AsGaHf4N2 (P-6m2, hexagonal)
functional: PET-MAD-S 1.6 (machine-learned potential)
bulk modulus: 156 GPa

HfPtNiIn (F-43m)
functional: r²SCAN
volume per atom: 16.6 Å3/atom

Hg4S3Se (Cm)
functional: Stillinger-Weber (force field)
volume per atom: 25.8 Å3/atom

GaS (Pnnm)
functional: PET-OMAD-S (machine-learned potential)
Debye temperature from elastic constants: 274.8 K
expt.: GaS (hexagonal, P63/mmc): Debye temperature 215 K

SrNiCu2 (R3m)
functional: TASK
density of states within about 0.2 eV of the Fermi energy: 0.430 states/eV per atom
average Fermi velocity: 5.854 10⁵ m/s

Pd2Cd5Au (Cmmm)
functional: GGA-PBEsol
bulk modulus: 115 GPa

Au3C6KNa2 (C2/m, monoclinic)
functional: GGA-PBEsol
electron effective mass m*: 0.31 mₑ

A-type O3Y2 (P-3m1, trigonal)
functional: rVV10
remark: without LO-TO splitting
top zone-centre optical mode: 491 1/cm
expt.: O3Y2 (Ia-3): highest zone-centre phonon 592 cm⁻¹ (powder, Raman)

AlIn3P3Sb (R3m, rhombohedral)
functional: HSE
theoretical E_gap: 0.18 eV

AgAlZr2 (P4/mmm, tetragonal)
functional: PET-MAD-S 1.6 (machine-learned potential)
lowest optical phonon frequency at Γ (imaginary shown as negative): 110.3 1/cm

SSeZn2 (P-4m2, tetragonal), +1.6% biaxial strain parallel to (001)
functional: LAK
volume per atom: 22.2 Å3/atom

Ag5Al (P4/mmm, tetragonal), at p = 6 GPa
functional: r²SCAN+SOC
density of states within about 0.2 eV of the Fermi energy: 0.265 states/eV per atom

MoNi2Pt (Pmm2, orthorhombic)
functional: BLYP
density of states within about 0.2 eV of the Fermi energy: 1.116 states/eV per atom
average Fermi velocity: 2.640 10⁵ m/s

antiperovskite AlCGd3, -3.6% biaxial strain parallel to (001)
functional: PBEsol+U
volume per atom: 22.2 Å3/atom

AgSnSr2 (C2, monoclinic)
functional: r²SCAN
a-axis lattice constant: 4.372 Å
cell length b: 12.33 Å
c-axis lattice parameter: 4.958 Å
mass density: 4.991 g/cc
average distance from each atom to its closest neighbor: 3.188 Å
mean separation ⟨d⟩ between tin and its 2 closest neighbors: 2.989 Å

Ag3TaSe4 (P-43m)
functional: optB88-vdW
formation energy from the elements: -0.35 eV/atom

Al2N3Sc (Immm, orthorhombic)
functional: GGA-PBEsol
lowest optical phonon frequency at Γ (imaginary shown as negative): 237.2 1/cm
orientation-averaged phonon thermal conductivity at room temperature: 16.61 W/m·K
κl,avg (300 K, no isotope scattering): 16.62 W/m·K

Ge2Pb3Si2Sn (C2, monoclinic)
functional: r²SCAN
volume per atom: 29.7 Å3/atom

CsCl-type AlSc
functional: r²SCAN
density of states within about 0.4 eV of the Fermi energy: 0.463 states/eV per atom
Voigt–Reuss–Hill shear modulus: 47.60 GPa
Young's modulus E in the Hill approximation: 119.7 GPa
C11: 101.4 GPa
C12: 72.36 GPa
C44: 99.45 GPa

Ba2SbZnN (P4/mmm)
functional: HISS
volume per atom: 28.2 Å3/atom

Co2Fe3 (C2/m, monoclinic), -2.4% biaxial strain parallel to (001)
functional: GGA-PBEsol
volume per atom: 10.6 Å3/atom

AuInPd3Sn (P3m1, trigonal)
functional: GGA-PBEsol
volume per atom: 16.7 Å3/atom

rock-salt TaC (Fm-3m), +1.5% uniaxial strain along [111]
functional: HSE
density of states within about 0.2 eV of the Fermi energy: 0.260 states/eV per atom
average Fermi velocity: 11.54 10⁵ m/s
total energy per atom referenced to zero strain: 3.849 meV per atom
uniaxial normal stress (compression negative): 7.682 GPa

PdSe2Te3 (P2/m, monoclinic)
functional: SCAN
remark: doubtful: it includes the strain energy of another functional's geometry
E_mix (ref. PdTe5 and PdSe5, both P2/m): -35.71 meV per atom

Ir8PdPt (P4/m, tetragonal)
functional: r²SCAN
volume per atom: 14.4 Å3/atom

Pt2RhSc (P4/mmm, tetragonal)
functional: SevenNet-0 (machine-learned potential)
volume per atom: 15.8 Å3/atom

Ba2HfO4 (I4/mmm, tetragonal)
functional: RS-DDH
theoretical E_gap: 5.60 eV

Ca2MnO3 (Immm, orthorhombic)
functional: DFT-LDA
volume per atom: 12.0 Å3/atom

Pb2SnSSe2 (P-3m1), +2% biaxial strain in the (10-10) plane, other dimensions held
functional: r²SCAN
average distance from each atom to its closest neighbor: 3.023 Å
smallest first-neighbour distance of tin: 3.034 Å
first-shell Sn bond distance (max.): 3.064 Å

Cr4N (Cmmm)
functional: r²SCAN
mass density: 7.151 g/cc
average distance from each atom to its closest neighbor: 1.922 Å
a-axis lattice constant: 5.532 Å
cell length b: 6.840 Å
c-axis lattice parameter: 2.725 Å
average distance from the Cr site to its first coordination shell: 1.926 Å

Sc2Te (P4/nmm)
functional: TM
volume per atom: 24.9 Å3/atom

Hf2N2S (I4/mmm, tetragonal)
functional: PET-OMAD-S (machine-learned potential)
bulk modulus: 132 GPa